DFT results

## rutile HfO2(001) (#136), film 11.2 angstroms in thickness
PBEsol results
average nearest-neighbor distance: 2.001 angstrom
film thickness (nucleus to nucleus): 9.601 angstrom
minimum nearest-neighbour distance: 1.928 angstrom

## Ru3Mo(0001) (#194), film 8.6 angstroms in thickness
r2SCAN results
mean density of states in a window of roughly ±0.2 eV centred on EF: 0.969 states/eV per atom

## MoHfN2(11-20) (#187), film 5.9 angstroms in thickness
LDA results
WF: 3.83 eV

## Ti2SrBaO6 (#99), Zr_Ti defect (6-fold site), 1 of 6 replaced
optB88-vdW results
remark: doubtful: it includes the strain energy of another functional's geometry
substitution energy E_sub: -0.63 eV

## Li3Sb (Fm-3m)
PBEsol results
atomic volume: 17.1 A^3/atom
experiment: volume = 17.64 Å³/atom (diffraction)

## TiSi (#65), Si_Ti⁰ defect, 32-atom simulation cell, Si-rich chemical potentials
PBE results
defect formation enthalpy ΔHf: 0.25 eV

## ordered Sn0.1Si0.4Ge0.5 (#119), Si_i⁰ defect, 30-site supercell, all Δμ = 0 relative to the elemental phases
PBE results
defect formation enthalpy ΔHf: 3.43 eV

## ordered GeS0.25Te0.75 (#8)
r2SCAN results
lattice constant a: 11.97 angstrom
cell length b: 8.116 angstrom
lattice parameter c: 4.410 angstrom

## alpha-MoSi2 (I4/mmm), (001) surface, 11.7 Å film
PBE results
mean density of states in a window of roughly ±0.2 eV centred on EF: 0.327 states/eV per atom

## Pb3NiP4(100) (#121), film 11.9 angstroms in thickness
PBE results
calculated band gap: 0.00 eV

## TiO2 (#62)
r2SCAN results
formation energy per atom: -3.26 eV/atom
experiment: TiO2 (phase not stated): formation enthalpy = -944.7 kJ/mol (298 K)

## Sn3ZrSe8 (#164)
optB88-vdW results
calculated energy gap between occupied and unoccupied states: 0.000 eV

## Zr5Te4(110) (#87), film 22.8 angstroms in thickness
r2SCAN results
average nearest-neighbor distance: 2.936 angstrom
film thickness (nucleus to nucleus): 20.50 angstrom
minimum nearest-neighbour distance: 2.898 angstrom

## defect chalcopyrite CdAl2Te4 (I-4)
PBE results
static k value: 10.7

## CuSn4 (Ccce), (110) surface, 8.5 Å film
PET-OMat-S (machine-learned potential) results
surface energy: 0.41 J m⁻²

## Bi5SbTe6 (#156), V_Te⁰ defect (site 6 of 6), 36-atom supercell
HSE03 results
remark: doubtful: the step to a band edge, which was taken from another method's bands, may not hold here
calculated energy gap between occupied and unoccupied states: 0.100 eV

## Mo4Ta (#166)
PET-OMat-S (machine-learned potential) results
atomic volume: 16.2 A^3/atom

## ordered Sn0.5Ge0.5O2(010) (#65), film 9.8 angstroms in thickness
rigid-ion Morse (force field) results
surface energy: 1.95 J m⁻²

## CrSe2 (#194), V_Se⁰ defect, (0001)-oriented, in-plane biaxial strain of +1%, supercell size 24 atoms
r2SCAN results
total spin moment ms of the cell: 18 Bohr magnetons
highest spin magnetic moment among all atomic sites: 2.928 Bohr magnetons

## Ta5NbN6 (P-62m), (10-10) surface, 9.0 Å film
r2SCAN results
WF: 4.69 eV

## TiZrHf2O8 (#82), V_Hf⁰ defect (4-fold site), 24-site supercell, all Δμ = 0 relative to the elemental phases
PBE results
remark: doubtful
defect formation enthalpy ΔHf: 16.17 eV

## Fe2SrP4O14 (#2), Ge_Fe defect (site 2 of 2), 1 of 4 replaced
HSEsol results
remark: not the ground state
calculated widest band gap in the vicinity of the Fermi level: 2.513 eV
calculated energy gap between occupied and unoccupied states: 0.124 eV
total spin moment ms of the cell: 14 Bohr magnetons
highest spin magnetic moment among all atomic sites: 4.088 Bohr magnetons

## PtSnS2Se2 (#10), freestanding sheet, number of layers: 2
HSE06@PBE results
calculated minimum direct band gap: 1.935 eV

## CdZnTe2 (P3m1), neutral Cd-on-Zn antisite, 36-atom cell
HSE06@PBE results
calculated widest band gap in the vicinity of the Fermi level: 1.571 eV
calculated energy gap between occupied and unoccupied states: 1.571 eV